{"compound": "K2CaSn2S4", "space_group": "C2/m", "system": "+2.4% biaxial strain in the (100) plane", "method": "r²SCAN", "strain-induced change in total energy [meV/atom]": 3.255, "direction-averaged in-plane stress σ_ip (positive for tension) [GPa]": 0.689}
{"compound": "trigonal Hg₂PbSeTe₂", "space_group": "P3m1", "method": "optB86b-vdW", "DOS within ~0.2 eV of E_F [states/eV per atom]": 0.334}
{"compound": "AlHfPd2", "space_group": "P4/mmm", "method": "HSE", "mean atomic volume [Å³/atom]": 16}
{"compound": "rhombohedral ordered In₀.₂Ga₀.₈P₀.₄Sb₀.₆", "space_group": "R3m", "method": "LAK", "DOS within ~0.2 eV of E_F [states/eV per atom]": 0.023}
{"compound": "rhombohedral BrF₂Rb", "space_group": "R-3m", "method": "revTPSS", "computed bandgap [eV]": 3.3}
{"compound": "α-IrV", "system": "-1.2% uniaxial strain along [010]", "method": "WC", "DOS within ~0.2 eV of E_F [states/eV per atom]": 0.638, "average v_F [10⁵ m/s]": 2.845}
{"compound": "tetragonal In₂SSb", "space_group": "P4/mmm", "method": "r²SCAN", "DOS within ~0.2 eV of E_F [states/eV per atom]": 0.306}
{"compound": "tetragonal CaK₂MgP₂", "space_group": "P-4m2", "method": "PET-MAD-S 1.6 (machine-learned potential)", "formation energy [eV atom⁻¹]": -0.9}
{"compound": "Li4BaSb2", "space_group": "R-3m", "method": "HSE", "formation energy [eV atom⁻¹]": -0.9}
{"compound": "Al8P3As4Sb", "space_group": "Pm", "method": "PET-OMat-S+D3(BJ) (machine-learned potential)", "aggregate shear-wave velocity V_S [km s⁻¹]": 3.412, "θ_D from elastic constants [K]": 400.9}
{"compound": "rhombohedral ordered MgS₀.₅Se₀.₅", "space_group": "R-3m", "method": "r²SCAN", "ρ_calc [g/cm³]": 3.502, "mean distance to the closest neighbouring atom [Å]": 2.648, "a-axis length [Å]": 3.768, "c-axis length [Å]": 18.47, "mean distance between the magnesium site and the 6 closest atoms [Å]": 2.665}
{"compound": "orthorhombic ordered Mg₀.₅Cd₀.₅S₀.₇₅Te₀.₂₅", "space_group": "Cmmm", "method": "GGA-PBEsol", "θ_D from elastic constants [K]": 328.3}
{"compound": "InGa5P6", "space_group": "P31m", "method": "GGA-PBEsol", "lowest optical-branch frequency at the BZ center (negative for an imaginary mode) [cm-1]": 68.34}
{"compound": "orthorhombic ordered Cd₀.₅Zn₀.₅Se₀.₅Te₀.₅", "space_group": "Pmm2", "method": "GGA-PBEsol", "mean atomic volume [Å³/atom]": 28}
{"compound": "Au2CaSiTe4", "space_group": "I-42m", "method": "GGA-PBEsol", "remark": "doubtful: the gap is so narrow that the bands may be inverted", "hole effective mass (harmonic mean over directions) [m0]": 0.287}
{"compound": "La4SeO", "space_group": "Cm", "method": "GGA-PBEsol", "mean atomic volume [Å³/atom]": 29}
{"compound": "orthorhombic Al₄CO₄", "space_group": "Cmc2₁", "method": "r²SCAN+D4", "remark": "doubtful: it includes the strain energy of another functional's geometry", "formation energy [eV atom⁻¹]": -2.5, "experiment": "formation enthalpy -2303 kJ/mol, or -2.652 eV/atom (powder, 298.15 K, vapour pressure measurements)"}
{"compound": "HfSi2C3", "space_group": "P3m1", "method": "PET-OMAD-S (machine-learned potential)", "mean atomic volume [Å³/atom]": 12}
{"compound": "rhombohedral CCuV₂", "space_group": "R-3m", "method": "r²SCAN", "basal-plane ρλ [10⁻¹⁶ Ω m²]": 9.176, "ρλ figure of merit for c-axis transport [10⁻¹⁶ Ω m²]": 10.70}
{"compound": "triclinic ordered Zn₀.₅Cd₀.₅SnP₁.₅Sb₀.₅", "space_group": "P1", "method": "PET-OMAD-S (machine-learned potential)", "bulk modulus B_0 [GPa]": 59}
{"compound": "monoclinic ordered Rb₀.₄Li₀.₆I", "space_group": "C2/m", "method": "DFT-LDA", "remark": "doubtful: it includes the strain energy of another functional's geometry", "formation energy [eV atom⁻¹]": -1.6}
{"compound": "Na2Ga2OSe3", "space_group": "C2", "method": "HISS", "aggregate shear-wave velocity V_S [km s⁻¹]": 2.008, "θ_D from elastic constants [K]": 238.0}
{"compound": "cubic AlNi₂", "space_group": "Fd-3m", "method": "r²SCAN", "formation energy [eV atom⁻¹]": -0.3}
{"compound": "B3 BeTe", "system": "+1.5% shear strain between [110] and [001]", "method": "HSE", "computed minimum direct band gap [eV]": 4.329, "strain-induced change in total energy [meV/atom]": 0.807, "stress in shear [GPa]": 0.803, "experiment": "unstrained BeTe (F-43m): smallest direct gap 4.1 eV (298 K)"}
{"compound": "monoclinic Ba₂InSn₃", "space_group": "Cm", "method": "GGA-PBEsol", "mean atomic volume [Å³/atom]": 32}
{"compound": "cubic Fr₂I₆InSc", "space_group": "Fm-3m", "system": "on the lattice of Fr2YInI6", "method": "GGA-PBEsol", "computed bandgap [eV]": 2.0}
{"compound": "Ruddlesden-Popper Ba2SnO4", "space_group": "I4/mmm", "system": "+1.6% biaxial strain in the (001) plane", "method": "GGA-PBEsol", "strain-induced change in total energy [meV/atom]": 4.797, "direction-averaged in-plane stress σ_ip (positive for tension) [GPa]": 2.864}
{"compound": "orthorhombic F₅InZr", "space_group": "Imm2", "method": "r²SCAN", "computed minimum direct band gap [eV]": 4.192}
{"compound": "rock salt CaO", "space_group": "Fm-3m", "method": "PBEsol0", "computed bandgap [eV]": 6.0, "experiment": "band gap 7.0 eV"}
{"compound": "Sr6Te2S3Se", "space_group": "C2", "method": "DFT-LDA", "mean atomic volume [Å³/atom]": 29}
{"compound": "trigonal Bi₄S₃Sb₂", "space_group": "P-3m1", "system": "+2.25% biaxial strain in the (0001) plane", "method": "rVV10", "remark": "without LO-TO splitting", "ω_max(Γ) [cm-1]": 195}
{"compound": "monoclinic PSSbSe₂", "space_group": "Cm", "method": "MACE-MPA-0+D3(BJ) (machine-learned potential)", "formation energy [eV atom⁻¹]": -0.1}